## Mn6SiGeC2 (I-42m, #121), +3% biaxial strain in the (001) plane
HSE06 results
remark: doubtful: it relaxed to a cell whose proportions differ from the given one's by over 8%
density of states within about 0.2 eV of the Fermi level: 0.340 states/eV per atom
spin polarisation near the Fermi level: -25.92 %
largest spin moment on one atom: 3.951 μB
energy relative to the unstrained cell: 16.80 meV/atom
mean in-plane stress, positive in tension: 5.926 GPa

## GaCu6Pt (P-6m2, #187)
r2SCAN results
energy of formation: -0.13 eV/atom

## AgTi (Pm-3m, #221)
EAM (force field) results
volume: 17.9 Å³/atom
experimental value: AgTi (P4/mmm): volume 17.17 Å³/atom (diffraction)

## CH7N7O4 (Pc), at 4 GPa
PET-OMAD-S+D3(BJ) (machine-learned potential) results
volume: 7.6 Å³/atom
experimental value: CH7N7O4 (Pc) at ambient pressure: volume 9.59 Å³/atom (293 K, diffraction)